DFT results

When the point defect Pb$_\text{Pd}$ (11-fold site) in hexagonal Pd$_2$Ge in P$\bar{6}$2m, hexagonal (16.7% Pb) is calculated with TM, the density of states within about 0.4 eV of the Fermi level is 0.370 states/eV per atom.
When MgHfPtZn in F-43m is calculated with HSE, the density of states within about 0.2 eV of the Fermi level is 0.370 states/eV per atom and the mean Fermi velocity is 4.880 10⁵ m/s.
When the neutral point defect v$_\text{In}$ (12-fold site) in trigonal Y$_3$AgIn$_5$ in P31m, trigonal (27-atom cell, from the pure elements) is calculated with HSE (remark: doubtful: it includes the strain energy of another functional's geometry), the defect formation energy is 1.23 eV.
When the point defect Hg$_\text{Ga}$ (site 1 of 5) in orthorhombic InGa$_5$P$_2$As$_4$ in Pmm2, orthorhombic (1 in 10) is calculated with HSE (remark: doubtful: it includes the strain energy of another functional's geometry), the substitution energy is 2.07 eV.
When rhombohedral CoCu$_2$Al in R3m, rhombohedral is calculated with PET-OMat-S (machine-learned potential), the volume is 12.3 Å³/atom.
When monoclinic Ge$_2$ZrF$_8$ in C2/m, monoclinic is calculated with r²SCAN+rVV10 (remark: doubtful: it includes the strain energy of another functional's geometry), the energy of formation is -3.00 eV/atom.
We ran GGA-PBEsol on the point defect Ag$_\text{Ni}$ in tetragonal FeNiAu$_2$ in P4mm, tetragonal (1 in 8) and found that its density of states within about 0.4 eV of the Fermi level is 0.739 states/eV per atom, its spin polarisation near the Fermi level is -54.32 %, its net spin moment of the cell is 25.89 μB and its largest spin moment on one atom is 2.777 μB.
We ran vdW-DF-C09 on Ga2SiTe in I-42d (remark: doubtful) and found that its mean electron mass is 0.16 m_e.
In experiments on ZrW2O8 (P213), the band gap is 4.0 eV. When ZrW2O8 in Pmn21 is calculated with GGA-PBEsol, the calculated widest gap near the Fermi level is 3.393 eV and the calculated gap between filled and empty levels is 3.393 eV.
We ran r²SCAN on TiMoCoAl in F-43m and found that its lattice constant a is 6.137 Å.
We ran HISS on LaPtPdIn in P-6m2 and found that its density of states within about 0.4 eV of the Fermi level is 0.373 states/eV per atom.
We ran HSE on the (001) surface of cubic MgS$_2$ in Pa$\bar{3}$, cubic (15.2 Å film) and found that its surface energy is 0.41 J/m2.
When the (11-20) surface of AcCuF6 in R-3m (10.7 Å film) is calculated with vdW-DF2, the electron affinity is 8.39 eV.
We ran GGA-PBEsol on La2Se3S in Imm2 and found that its energy of mixing from LaSe2 and LaS2 in the Immm structure is 27.74 meV/atom.
When Mn3FeAl4 in P4/mmm is calculated with r²SCAN, the density of states within about 0.4 eV of the Fermi level is 0.645 states/eV per atom, the spin polarisation near the Fermi level is -33.37 % and the largest spin moment on one atom is 2.678 μB.
We ran HSE12s on the neutral point defect v$_\text{Si}$ in tetragonal Ta$_2$TiC$_2$Si in I4mm, tetragonal (30-atom cell) and found that its density of states within about 0.4 eV of the Fermi level is 0.310 states/eV per atom.